InGa3Sn2 (space group Cmcm) by r²SCAN => imaginary part of the interband dielectric function at 3 eV 9.4, imaginary part of the interband dielectric function at 5 eV 3.1
Tl3PaV2Se6 (space group C2/m) by HSE06 => calculated direct band gap 1.44 eV, calculated band gap including spin-orbit coupling 1.28 eV
Pd2Ga (space group Pnma) by r²SCAN => density of states at the Fermi energy 0.40 per eV per atom
Sr2PdZn2P3 (space group P6_3/mmc) by r²SCAN => shear modulus of elasticity 42.5 GPa, Young's modulus E 107 GPa, Poisson's ratio (μ) 0.26, theoretical density 4.97 g cm⁻³, bulk modulus (K) 74.1 GPa, universal elastic anisotropy (AU) 0.12
TiVMn2 (space group P4/mmm) by r²SCAN => ħω_p 4.66 eV, Fermi velocity vF (rms) 4.14 ×10⁵ m/s, ρλ 10.3 ×10⁻¹⁶ Ω m², lowest plasma frequency ωp 4.54 eV, ωp,max 4.72 eV, product of bulk resistivity and mean free path (ρ0λ) along the optimal axis 10.0 ×10⁻¹⁶ Ω m²
Nb3AuC (space group Cmcm) by r²SCAN => calculated band gap including spin-orbit coupling 0.00 eV
Ag5BiO4 (space group P2_1/c) by r²SCAN => volume 16.5 Å^3/atom; vs experiment: volume = 16.38 Å³/atom (diffraction)
MgAgAl (space group Imma) by r²SCAN => Vzz at the Mg nucleus -0.31 ×10²¹ V/m², quadrupole asymmetry parameter for magnesium 0.69, size of the Mg NMR quadrupolar coupling CQ 1.48 MHz, highest-frequency Mg NQR line 0.413 MHz, Vzz at the Ag nucleus -3.51 ×10²¹ V/m², quadrupole asymmetry parameter for silver 0.14
BaCa6O(PO4)4 (space group R-3m) by r²SCAN => band gap pressure coefficient 43.5 meV/GPa, calculated dE_g/d ln V -4.31 eV, calculated direct-gap volume deformation potential aV -4.29 eV, bulk modulus (K) 99.1 GPa
cubic Co2NbSn by r²SCAN => stiffness coefficient c11 267 GPa, stiffness coefficient c12 148 GPa, stiffness coefficient c44 109 GPa
CaNi2Ga3 (space group Cmcm) by r²SCAN => occupation n_3d per Ni atom 8.9, mean energy of the filled nickel 3d states measured from the Fermi level -2.11 eV, occupation n_4s per Ga atom 1.2, mean energy of the filled gallium 4s states measured from the Fermi level -6.97 eV, occupation n_4p per Ga atom 2.5, mean energy of the filled gallium 4p states measured from the Fermi level -3.45 eV
CeRh6Si4 (space group P-6m2) by r²SCAN => average Bader charge of Ce 1.61 e, average Bader charge of Rh -0.70 e, average Bader charge of Si 0.65 e
FrK2PtO2 (space group Pnnm) by r2SCAN shifted to the HSE06 gap => long-wavelength index of refraction 1.94, electronic part of the relative permittivity (εel) 3.76, refractive index n (λ = 589 nm) 1.95, static electronic birefringence 0.087, birefringence at 589 nm 0.136, optical absorption edge at 1 μm⁻¹ (direct transitions only) 1.66 eV
ThCo2GeC (space group Cmcm) by r²SCAN => E_f -0.38 eV per atom
NaAlSeS (space group Cc) by r²SCAN => size of the Al NMR quadrupolar coupling CQ 4.17 MHz, highest-frequency Al NQR line 1.25 MHz, Vzz at the Se nucleus 14.5 ×10²¹ V/m², quadrupole asymmetry parameter for selenium 0.82, Vzz at the S nucleus 6.36 ×10²¹ V/m², quadrupole asymmetry parameter for sulfur 0.75
HoFeTeO6 (space group P-31c) by r2SCAN+U => volume 12.3 Å^3/atom
Cs2Ce2US6 (space group C2/m) by r2SCAN+rVV10 => modulus of the Ce atomic spin moment with SO coupling 0.98 Bohr magnetons, modulus of the U atomic spin moment with SO coupling 1.78 Bohr magnetons, net spin moment with SOC 3.87 μB per formula unit
CaZr2H7 (space group I4mm) by r²SCAN => average interband ε₂ between 800 and 2500 nm 20
NH4SbCl6 (space group C2/c) by HSE06 => calculated direct band gap 3.41 eV, calculated band gap including spin-orbit coupling 3.41 eV, calculated Eg^dir (with SOC) 3.41 eV
NaIrIn3 (space group Cmmm) by r²SCAN => abs. cross section per particle volume (small sphere in water, 400–700 nm) 16 μm²/μm³, abs. cross section per particle volume (small sphere in water, 700–1350 nm) 6.2 μm²/μm³
K5RhO4 (space group Pmmn) by r²SCAN => Rh–O nearest-neighbor distance 1.91 angstrom, K–O nearest-neighbor distance 2.63 angstrom
SrPtAl2Ge (space group I4mm) by r²SCAN => product of resistivity and electron mean free path along the least favourable axis 25.7 ×10⁻¹⁶ Ω m²
Rb3LaAc2S6 (space group C2/m) by r2SCAN+rVV10 => volume 31.8 Å^3/atom
SrNiZn2Ga (space group Imm2) by r²SCAN => CIE L* 81, color coordinate a* 0.00, color parameter b* 6, C*ab 6